| Crystal | Symmetry | Case | measured | Functional | Remark | Work function Φ [eV] |
|---|---|---|---|---|---|---|
| Li2CuAlAs2 | R3m | (11-20) surface, 6.2 Å film | - | GGA-PBE | - | 3.92 |
| Nb$_{2}$C | - | film, in (10-10) orientation,, with a thickness of about 8 Å | - | LDA | - | 3.17 |
| (10-11) CuAu$_{4}$ surface | #166 | d$_{slab}$ = 10.1 Å | - | GGA-PBE | - | 5.00 |
| FeB-type TiSi | Pnma | (001) surface, 9.9 Å film | - | WC | - | 3.84 |
| Sb4As3Br3 | C2/m | sheet, 1 layer | - | PBE+D3(BJ) | - | 4.93 |
| CuPtZr$_{2}$ | - | film, in (110) orientation,, ~9 Å thick, outermost Cu replaced by Li | - | GGA-PBEsol | - | 3.86 |
| HgNa$_{2}$O$_{2}$ | - | film, in (110) orientation,, ~7 Å thick, outermost Hg replaced by Cu | - | GGA-PBE | - | 4.25 |
| (100) Pt$_{2}$GeSi surface | #51 | d$_{slab}$ = 5.0 Å | - | GGA-PBEsol | - | 4.90 |
| (110) fcc Ca surface | #225 | d$_{slab}$ = 5.9 Å | Ca (Fm-3m): work function 2.87 eV | r²SCAN | - | 2.83 |
| ScSbSeTe$_{2}$ | #160 | nanosheet, 3 monolayers | - | r²SCAN+D3(BJ) | doubtful | 4.04 |
| (10-10) hexagonal Laves phase Al$_{2}$Hf surface | - | d$_{slab}$ = 9.0 Å | - | GGA-PBEsol | - | 3.96 |
| (11-20) NiAs-type CrSb surface | - | d$_{slab}$ = 8.0 Å | - | LDA | - | 4.58 |
| SnGe$_{3}$SSe$_{3}$ | #160 | nanosheet, 2 monolayers | - | rev-vdW-DF2 | doubtful | 5.64 |
| CoFe$_{2}$ | - | film, in (010) orientation,, ≈8-Å-thick layer, film plane {110} in the underlying cubic frame, outermost Fe exchanged for Al | - | GGA-PBEsol | - | 4.59 |
| Ge$_{4}$H | - | nanosheet, outermost H replaced by Br | - | PBE+D3(BJ) | - | 5.49 |
| VMo$_{2}$TiTe$_{8}$ | #6 | nanosheet, 1 ML | - | PBE+D3(BJ) | doubtful | 4.80 |
| (010) PdTiSi$_{2}$ surface | #11 | d$_{slab}$ = 5.3 Å | - | GGA-PBEsol | - | 4.53 |
| (100) Ga$_{3}$Ta$_{2}$ surface | #83 | d$_{slab}$ = 22.1 Å | - | GGA-PBEsol | - | 4.03 |
| (100) SnAlN$_{2}$Br surface | #119 | d$_{slab}$ = 7.4 Å | - | GGA-PBEsol | - | 5.31 |
| CrI2 | Cmc21 | sheet, 1 layer | - | LDA | doubtful: it relaxed to a cell whose proportions differ from the given one's by over 8% | 4.23 |
| (100) PtRu$_{3}$ surface | #44 | d$_{slab}$ = 4.1 Å | - | GGA-PBEsol | - | 4.72 |
| (11-20) WSiC$_{2}$ surface | #160 | d$_{slab}$ = 9.3 Å | - | r²SCAN | - | 4.66 |
| Ni$_{2}$CuI$_{6}$ | #12 | nanosheet, 1 ML | - | r²SCAN+rVV10 | not the ground state | 5.68 |
| BiSbTe$_{3}$ | - | Si at the Bi position in a sheet, x_Si = 25% | - | r²SCAN+D3(BJ) | - | 5.13 |